DFT results

Ca2SnSe3 (#71); DFT (r2SCAN); lattice constant a 4.222 Å; lattice constant b 5.972 Å; lattice constant c 12.75 Å; density 4.502 g/cm³; mean distance to the nearest neighbour 2.975 Å; mean distance from Se to its 6 nearest neighbours 2.992 Å
OsSi4P4 (#1), +3% axial strain in the [010] direction; DFT (r2SCAN); lattice constant a 4.946 Å; lattice constant b 5.806 Å; lattice constant c 6.171 Å; density 4.584 g/cm³; mean distance to the nearest neighbour 2.283 Å; shortest distance from P to its first shell of neighbours 2.243 Å
Sc2O2ClBr (Pmm2); r2SCAN+D3(BJ); lattice constant a 3.503 Å; lattice constant b 3.938 Å; lattice constant c 8.393 Å; density 3.403 g/cm³; mean distance to the nearest neighbour 2.239 Å; mean distance from Sc to its 4 nearest neighbours 2.104 Å
ordered Sc0.75In0.25N (#65); DFT (r2SCAN); lattice constant a 6.388 Å; lattice constant b 9.110 Å; lattice constant c 3.216 Å; density 5.425 g/cm³; mean distance to the nearest neighbour 2.245 Å
Sr2ZnAl3 (Cm); DFT (PBEsol); lattice constant a 10.99 Å; lattice constant b 4.683 Å; lattice constant c 7.784 Å; density 3.732 g/cm³; mean distance to the nearest neighbour 2.882 Å; β of the conventional cell 134.4 °
BeTe (beryllium telluride) (#136); DFT (r2SCAN); lattice constant a 6.888 Å; lattice constant c 4.018 Å; density 4.760 g/cm³; mean distance to the nearest neighbour 2.430 Å; shortest distance from Te to its first shell of neighbours 2.430 Å; longest distance from Te to its first shell of neighbours 2.481 Å; vs observed: BeTe (F-43m): density 5.09 g/cm³
CsCuC2 (P42/mmc); DFT (r2SCAN); lattice constant a 4.906 Å; lattice constant c 9.301 Å; density 3.270 g/cm³; mean distance to the nearest neighbour 1.940 Å; shortest distance from Cs to its first shell of neighbours 3.437 Å; longest distance from Cs to its first shell of neighbours 3.437 Å; vs observed: a = 4.941 Å (X-ray powder diffraction)
enargite Cu3AsS4, (100) plane strained biaxially by +0.5%; DFT (r2SCAN); lattice constant a 7.345 Å; lattice constant b 6.439 Å; lattice constant c 6.157 Å; density 4.491 g/cm³; mean distance to the nearest neighbour 2.260 Å; shortest distance from S to its first shell of neighbours 2.241 Å; vs observed: Cu3AsS4 (Pmn21): a = 7.426, b = 6.452, c = 6.163 Å (diffraction, on the paper's own axes); unstrained Cu3AsS4 (enargite, Pmn21): density 4.4 g/cm³ (X-ray cell)
Ba4PI4Br (#12), (100) plane strained biaxially by +0.8%; DFT (r2SCAN); lattice constant a 21.45 Å; lattice constant b 4.882 Å; lattice constant c 9.348 Å; density 4.112 g/cm³; mean distance to the nearest neighbour 3.358 Å; shortest distance from I to its first shell of neighbours 3.414 Å
MoRh2Zn (P4/mmm); DFT (r2SCAN); lattice constant a 2.808 Å; lattice constant c 7.070 Å; density 10.94 g/cm³; mean distance to the nearest neighbour 2.643 Å
ZrMoSi (P-62m); DFT (r2SCAN); lattice constant a 7.059 Å; lattice constant c 3.505 Å; density 7.090 g/cm³; mean distance to the nearest neighbour 2.639 Å
Ti2TaGe6 (#21); DFT (r2SCAN); lattice constant a 4.931 Å; lattice constant b 8.525 Å; lattice constant c 6.776 Å; density 8.307 g/cm³; mean distance to the nearest neighbour 2.658 Å